{"formula": "SrPtAs", "sg": "P-6m2, no. 187", "case": "(11-20) facet, d_slab = 8.5 Å", "xc": "HSE", "theoretical E_gap [eV]": 0.00, "observed": "bulk SrPtAs (P63/mmc): band gap = 0 eV (a metal, no gap)"}
{"formula": "FeCoSi", "sg": "Pnma, no. 62", "case": "(010) facet, d_slab = 5.6 Å", "xc": "DFT-LDA", "theoretical E_gap [eV]": 0.00}
{"formula": "Cu3Ga3S4O2", "sg": "P-1, no. 2", "xc": "r²SCAN", "theoretical E_gap [eV]": 1.33}
{"formula": "ScAsTe", "sg": "P4/nmm, no. 129", "xc": "v2-sregTM", "theoretical E_gap [eV]": 0.00}
{"formula": "BaSrMgPd", "sg": "R3m, no. 160", "case": "(11-20) facet, d_slab = 9.1 Å", "xc": "HSE", "theoretical E_gap [eV]": 0.00}
{"formula": "VW", "sg": "P4/nmm, no. 129", "case": "(100) facet, d_slab = 9.2 Å", "xc": "HSE", "theoretical E_gap [eV]": 0.00}
{"formula": "Ti3C", "sg": "Immm", "case": "(010) surface, 12.5 Å film", "xc": "HISS", "theoretical E_gap [eV]": 0.00}
{"formula": "ordered W0.6Mo0.4S1.2Se0.8", "sg": "Cm, no. 8", "case": "two-dimensional structure, 1-layer", "xc": "HSE06+D3(BJ)", "theoretical E_gap [eV]": 2.12}
{"formula": "ordered Al2Sn0.5Si0.5Se", "sg": "I-4, no. 82", "xc": "HSE", "theoretical E_gap [eV]": 1.51}
{"formula": "Cu2PSe4", "sg": "I-42m, no. 121", "xc": "HISS", "theoretical E_gap [eV]": 0.00}
{"formula": "dimolybdenum trioxide", "case": "(10-11) surface slab, ~10 Å thick", "xc": "BEEF-vdW", "theoretical E_gap [eV]": 0.00}
{"formula": "Lu2SnGeO7", "sg": "Imma", "xc": "HSE", "theoretical E_gap [eV]": 4.72}
{"formula": "CaMg2PBi", "sg": "P3m1, no. 156", "xc": "AM05", "theoretical E_gap [eV]": 0.65}
{"formula": "Ti6AuGa5", "sg": "Immm", "case": "(001) surface, 17.7 Å film", "xc": "HISS", "theoretical E_gap [eV]": 0.00}
{"formula": "MnAl6Si2", "sg": "P-62m, no. 189", "case": "(10-10) facet, d_slab = 17.7 Å", "xc": "optB86b-vdW", "theoretical E_gap [eV]": 0.00}
{"formula": "Ta2W", "sg": "P-3m1, no. 164", "case": "(10-10) facet, d_slab = 7.9 Å", "xc": "HISS", "theoretical E_gap [eV]": 0.00}
{"formula": "Sc2VC2", "sg": "C2/c", "xc": "AM05", "theoretical E_gap [eV]": 0.00}
{"formula": "AsSBr", "sg": "P2_1/m, no. 11", "case": "two-dimensional structure, 1-layer", "xc": "HSE06+D3", "theoretical E_gap [eV]": 2.26, "observed": "bulk AsSBr (phase not stated): band gap = 2.5 eV (thermal gap from conductivity, conductivity versus temperature)"}
{"formula": "Hf2PdSi2", "sg": "C2/m, no. 12", "case": "(010) facet, d_slab = 7.8 Å", "xc": "rev-vdW-DF2", "theoretical E_gap [eV]": 0.00}
{"formula": "Fe2CuAl3", "sg": "P4/mmm, no. 123", "xc": "BEEF-vdW", "theoretical E_gap [eV]": 0.00}
{"formula": "ordered Hg0.25Mg0.5Zn0.25Te", "sg": "Pmm2, no. 25", "xc": "HSE", "theoretical E_gap [eV]": 1.80}
{"formula": "ordered Ta0.5Nb0.5Co2", "sg": "Cmc2_1, no. 36", "xc": "r²SCAN", "theoretical E_gap [eV]": 0.00}
{"formula": "V2Sn", "sg": "I4/mmm, no. 139", "case": "(101) facet, d_slab = 6.1 Å", "xc": "HSE", "theoretical E_gap [eV]": 0.00}
{"formula": "Zn2SiF8", "sg": "C2/m", "case": "(001) surface, 8.5 Å film", "xc": "HSE", "theoretical E_gap [eV]": 7.12}